Computed values

As measured, AlV2O4 (Fd-3m) has a = 8.192 Å (diffraction). When AlV2O4 in Fd-3m is calculated with r²SCAN, the crystallographic density Dx is 4.494 g cm⁻³, the average nearest-neighbor distance ⟨dNN⟩ is 1.871 Å, the lattice parameter a is 8.292 Å and the ⟨dNN⟩ (Al site, 4-fold coordination) is 1.789 Å.
We ran GGA-PBE on TiCoNiAl in Pmmm and found that its crystallographic density Dx is 6.341 g cm⁻³, its average nearest-neighbor distance ⟨dNN⟩ is 2.512 Å, its lattice parameter a is 2.875 Å, its b-axis length is 4.120 Å, its c is 4.255 Å and its ⟨dNN⟩ (Ni site, 12-fold coordination) is 2.666 Å.
We ran r²SCAN on Ta6RhPt in P4/mmm and found that its crystallographic density Dx is 16.71 g cm⁻³, its average nearest-neighbor distance ⟨dNN⟩ is 2.767 Å, its lattice parameter a is 3.913 Å, its c is 8.985 Å and its ⟨dNN⟩ (Ta site, 12-fold coordination) is 2.908 Å.
We ran GGA-PBEsol on Fe2PtPd in Pmm2, no. 25 and found that its crystallographic density Dx is 12.92 g cm⁻³, its average nearest-neighbor distance ⟨dNN⟩ is 2.625 Å, its lattice parameter a is 3.769 Å, its b-axis length is 3.774 Å, its c is 11.20 Å and its ⟨dNN⟩ (Pd site, 12-fold coordination) is 2.672 Å.
When Hf2Zr3S10 in R-3m is calculated with GGA-PBE, the crystallographic density Dx is 5.188 g cm⁻³, the average nearest-neighbor distance ⟨dNN⟩ is 2.696 Å, the lattice parameter a is 4.413 Å, the c is 54.16 Å and the ⟨dNN⟩ (S site, 4-fold coordination) is 2.704 Å.
When In4Al4NP7 in Cm, no. 8 is calculated with GGA-PBE, the crystallographic density Dx is 3.755 g cm⁻³, the average nearest-neighbor distance ⟨dNN⟩ is 2.328 Å, the lattice parameter a is 25.97 Å, the b-axis length is 3.975 Å, the c is 6.866 Å and the interaxial angle β in the conventional cell is 95.34 degrees.
When Ga4P3Sb in Amm2, no. 38 is calculated with r²SCAN, the crystallographic density Dx is 4.605 g cm⁻³, the average nearest-neighbor distance ⟨dNN⟩ is 2.395 Å, the lattice parameter a is 3.973 Å, the b-axis length is 7.957 Å, the c is 11.26 Å and the ⟨dNN⟩ (Ga site, 4-fold coordination) is 2.438 Å.
When CaPbRu2O6 in I-42m, no. 121 is calculated with GGA-PBEsol, the crystallographic density Dx is 7.769 g cm⁻³, the average nearest-neighbor distance ⟨dNN⟩ is 2.069 Å, the lattice parameter a is 5.441 Å, the c is 7.877 Å and the ⟨dNN⟩ (Ca site, 8-fold coordination) is 2.553 Å.
We ran GGA-PBE on MoCr2Ge6 in C222, no. 21 and found that its crystallographic density Dx is 8.063 g cm⁻³, its average nearest-neighbor distance ⟨dNN⟩ is 2.591 Å, its lattice parameter a is 4.765 Å, its b-axis length is 8.221 Å, its c is 6.683 Å and its ⟨dNN⟩ (Ge site, 10-fold coordination) is 2.695 Å.
As measured, CsCl (Fm-3m) has a density of 3.23 g/cm³ (halite type, high-temperature phase) and a = 7.034 Å (rock-salt). When rock-salt cesium chloride is calculated with GGA-PBEsol, the crystallographic density Dx is 3.413 g cm⁻³, the average nearest-neighbor distance ⟨dNN⟩ is 3.447 Å, the lattice parameter a is 6.894 Å and the ⟨dNN⟩ (Cs site, 6-fold coordination) is 3.447 Å.
We ran GGA-PBE on CaFeCoBi2 in I-4m2 and found that its crystallographic density Dx is 8.248 g cm⁻³, its average nearest-neighbor distance ⟨dNN⟩ is 2.831 Å, its lattice parameter a is 3.728 Å, its c is 16.59 Å and its ⟨dNN⟩ (Bi site, 4-fold coordination) is 2.746 Å.
We ran rev-vdW-DF2 on CdGeSe2 in I4/mcm, no. 140 and found that its crystallographic density Dx is 6.237 g cm⁻³, its average nearest-neighbor distance ⟨dNN⟩ is 2.782 Å, its lattice parameter a is 7.275 Å, its c is 6.901 Å and its ⟨dNN⟩ (Se site, 2-fold coordination) is 2.661 Å.
Experiment gives KC (I41/acd) a density of 1.62 g/cm³ (X-ray). We ran GGA-PBEsol on KC in Immm, no. 71 and found that its crystallographic density Dx is 1.685 g cm⁻³, its average nearest-neighbor distance ⟨dNN⟩ is 2.111 Å, its b-axis length is 5.965 Å, its c is 7.225 Å and its shortest distance between potassium and a neighbouring atom is 2.957 Å.
We ran r²SCAN on Ta2Nb3C5 in R-3m, no. 166 and found that its crystallographic density Dx is 10.39 g cm⁻³, its average nearest-neighbor distance ⟨dNN⟩ is 2.231 Å, its lattice parameter a is 3.164 Å, its c is 38.75 Å and its ⟨dNN⟩ (C site, 6-fold coordination) is 2.237 Å.
We ran GGA-PBE on Cu4AlSi in P-6m2, no. 187 and found that its crystallographic density Dx is 6.667 g cm⁻³, its average nearest-neighbor distance ⟨dNN⟩ is 2.452 Å, its lattice parameter a is 4.151 Å, its c is 5.161 Å and its average first-shell bond length around the Cu site is 2.660 Å.
When unstrained FeO (wüstite, Fm-3m) is measured, the density is 5.7 g/cm³. We ran GGA-PBEsol on B1 ferrous oxide (-0.5% equibiaxial strain in (001)) and found that its crystallographic density Dx is 6.252 g cm⁻³, its average nearest-neighbor distance ⟨dNN⟩ is 2.114 Å, its minimum first-shell distance around O is 2.114 Å, its longest center-to-vertex distance in the O coordination polyhedron is 2.135 Å and its perpendicular strain ε⊥ along the (001) normal is 0.515 %.
When Sn2Pt2S7Se in P3m1, no. 156 is calculated with rev-vdW-DF2, the crystallographic density Dx is 6.136 g cm⁻³, the average nearest-neighbor distance ⟨dNN⟩ is 2.510 Å, the lattice parameter a is 3.648 Å, the c is 21.86 Å and the ⟨dNN⟩ (Pt site, 6-fold coordination) is 2.418 Å.
We ran GGA-PBE on Sc2Al3BN6 in P3m1, no. 156 and found that its crystallographic density Dx is 3.273 g cm⁻³, its average nearest-neighbor distance ⟨dNN⟩ is 1.848 Å, its lattice parameter a is 3.192 Å, its c is 15.28 Å and its ⟨dNN⟩ (Sc site, 4-fold coordination) is 2.041 Å.
When YReIr2Si2 in Cmmm, no. 65 is calculated with GGA-PBE, the crystallographic density Dx is 11.94 g cm⁻³, the average nearest-neighbor distance ⟨dNN⟩ is 2.581 Å, the lattice parameter a is 5.524 Å, the b-axis length is 9.663 Å, the c is 3.730 Å and the ⟨dNN⟩ (Ir site, 8-fold coordination) is 2.612 Å.
We ran r²SCAN on Hg7S4Se3 in R3m, no. 160 and found that its crystallographic density Dx is 7.592 g cm⁻³, its average nearest-neighbor distance ⟨dNN⟩ is 2.598 Å, its lattice parameter a is 4.273 Å, its c is 73.41 Å and its ⟨dNN⟩ (Hg site, 4-fold coordination) is 2.620 Å.
We ran GGA-PBEsol on strontium copper tungstate in Fm-3m, no. 225 and found that its crystallographic density Dx is 7.003 g cm⁻³, its average nearest-neighbor distance ⟨dNN⟩ is 2.103 Å, its lattice parameter a is 7.894 Å and its ⟨dNN⟩ (Cu site, 6-fold coordination) is 2.031 Å.
When AlBP2 in Pmn21 is calculated with GGA-PBEsol, the crystallographic density Dx is 2.667 g cm⁻³ and the average nearest-neighbor distance ⟨dNN⟩ is 2.066 Å.
We ran GGA-PBEsol on SrScSn2Si2 in Amm2, no. 38 and found that its crystallographic density Dx is 5.189 g cm⁻³, its average nearest-neighbor distance ⟨dNN⟩ is 2.886 Å, its lattice parameter a is 6.292 Å, its b-axis length is 4.245 Å, its c is 10.21 Å and its ⟨dNN⟩ (Sc site, 7-fold coordination) is 3.120 Å.
When Ti2NbVSe8 in Pmmm, no. 47 is calculated with GGA-PBE, the crystallographic density Dx is 5.299 g cm⁻³, the average nearest-neighbor distance ⟨dNN⟩ is 2.501 Å, the lattice parameter a is 3.501 Å, the b-axis length is 8.805 Å, the c is 8.858 Å and the ⟨dNN⟩ (Se site, 3-fold coordination) is 2.544 Å.